First-principles data

Calculations on the (0001) surface of Zr6CN2 [P-31m] with DFT (r2SCAN) yield a surface energy per unit area of 1.7 J/m2.

With G0W0@HSE06 with spin-orbit coupling, we obtain for BaLa4Ti4O15 [P3c1] (start: HSE06) a computed band gap Eg of 5.2 eV. Measurements on BaLa4Ti4O15 (P-3c1) find a band gap of 3.85 eV (powder, diffuse reflectance onset).

Calculations on scandium titanium antimonide (ScTiSb) [P4/nmm] with r2SCAN+rVV10 yield a shear modulus of 49 GPa and an elastic modulus (E) of 126 GPa.

With DFT (r2SCAN), we obtain for a (10-1) slab of yttrium phosphide (Y6P5) [C2/m] a WF of 3.3 eV.

With phonons at Γ and the response to a field (r2SCAN+U), we obtain for Ba4Au2O7 [P21/c] an effective phonon energy for polar optical scattering of 25 meV.

With isotropic Eliashberg theory in r2SCAN, we obtain for 9R lithium a superconducting transition temperature from isotropic Eliashberg theory of 0.2 K. Experimentally, it has a superconducting temperature of 0.0004 K (roughly).

Calculations on magnesium vanadium oxide (MgV2O4) [I4_1/a] (temperature: 300) with r2SCAN+U (remark: without scattering by spins) yield a phonon thermal conductivity κph in the direction where it is highest, from the Boltzmann equation with r2SCAN+U at room temperature of 33.25 W/(m K), an average lattice thermal conductivity of the isotopically pure crystal at room temperature (BTE, r2SCAN+U) of 33.44 W/(m K), a lattice thermal conductivity along the a axis at room temperature from the Boltzmann transport equation with r2SCAN+U of 33.25 W/(m K), a lattice contribution to the thermal conductivity along b at room temperature (Peierls–Boltzmann equation, r2SCAN with a Hubbard U correction) of 33.25 W/(m K) and a κL along c at room temperature (r2SCAN+U, phonon BTE) of 33.20 W/(m K).

Calculations on a (041) slab of Au-Pb compound Au4Pb3 [Cmcm] with DFT (r2SCAN) yield a surface energy per unit area of 0.5 J/m2.

Calculations on In1 N1 O1 Zn1 [Pca2_1] with derived from AMSET without the carriers' screening of phonons (r2SCAN's bands fitted to HSE06's, with spin-orbit coupling), and from the phonons' Boltzmann equation (r2SCAN+rVV10) yield a p-type zT_max at room temperature using the computed κ_lat of 0.0096.

Calculations on barium gadolinium oxide (Ba3Gd2O7) [I4/mmm] with hybrid DFT (HSE06) yield a computed band gap Eg of 0.0 eV.

With r2SCAN+rVV10, we obtain for Se3 Te1 Zn4 [R3m] a lattice thermal conductivity along the most conductive direction at room temperature (BTE, r2SCAN) of 13.11 W/(m K).

Calculations on Cu1 S1 Sb1 [Pmn2_1] with DFT (r2SCAN) yield a shear modulus of 23 GPa and an elastic modulus (E) of 64 GPa.

Calculations on Mg2 Se1 Te1 [R3m] with DFT (r2SCAN) yield a shear modulus of 15 GPa and an elastic modulus (E) of 41 GPa.

With DFT (r2SCAN), we obtain for the Gd-Co-In compound GdCo2In [Pmma] a maximum on-site magnetic moment of 7.15 μ_B, a Js of 0.00 T, an absolute value of the spin polarization at EF of 0.00 % and an energy of the lowest non-ferromagnetic order relative to the ferromagnetic state of -31 meV per magnetic atom.

With DFT (PBEsol), we obtain for the Ta-W-Re compound Ta2W3Re2 [I4/mmm] a V/N of 16 Å³ per atom.

With G0W0 with spin-orbit coupling, we obtain for hafnium tin sulfide (HfSnS3) [Pnma] a computed band gap Eg of 1.7 eV.

Calculations on zinc-blende cadmium sulfide [F-43m] with DFT (r2SCAN) yield a lattice thermal conductivity along the most conductive direction at room temperature (BTE, r2SCAN) of 15.20 W/(m K).

With r2SCAN+rVV10, we obtain for the (110) surface of GdRuGa3 [Pm-3m] a surface energy per unit area of 1.7 J/m2.

Calculations on RbNaTa2O6 [Fm-3m] with DD-RSH-CAM with spin-orbit coupling yield a computed difference between the lowest direct and fundamental band gaps (E_dir − Eg) in DD-RSH-CAM of 0.00 eV.

With DFT (r2SCAN), we obtain for a (100) slab of polar orthorhombic hafnium oxide [Pca2_1] a surface energy per unit area of 1.7 J/m2.

Calculations on the Zr-Zn compound Zr2Zn [I4/mmm] with DFT (r2SCAN) yield a theoretical density of 6.72 g/cm^3, a formation energy with respect to competing phases of 18 meV/atom, a cohesive energy of 4.48 eV/atom and a density of states at the Fermi level of 0.94 per eV per atom.

Calculations on Cu4MnS4 [I-42m] with DFT (r2SCAN) yield a maximum on-site magnetic moment of 3.44 μ_B, a Js of 0.23 T, an absolute value of the spin polarization at EF of 100 % and an energy of the lowest non-ferromagnetic order relative to the ferromagnetic state of 37 meV per magnetic atom.

Calculations on As1 Pr4 S3 [Pm-3m] with Meep, on r2SCAN yield a wire-grid polarizer extinction ratio at 365 nm of 9.9 dB and a wire-grid polarizer transmittance at 365 nm of 74 %.

Calculations on Al2Se3 [Cc] with r2SCAN+rVV10 yield a theoretical density of 3.90 g/cm^3 and a cohesive energy of 4.11 eV/atom. In the lab, it shows a density of 3.91 g/cm³ (monoclinic). In the lab, Al2Se3 (phase not stated) shows a cohesive energy of 3.93 eV per atom (heats of formation).